{"compound": "NaFeGeO4", "space_group": "P213", "method": "PBE+U", "average volume per atom [Å³/atom]": 17}
{"compound": "MnO2", "space_group": "Fm-3m", "lab value": "MnO2 (P42/mnm): volume 9.26 Å³/atom (diffraction)", "method": "DFT-PBEsol", "average volume per atom [Å³/atom]": 9}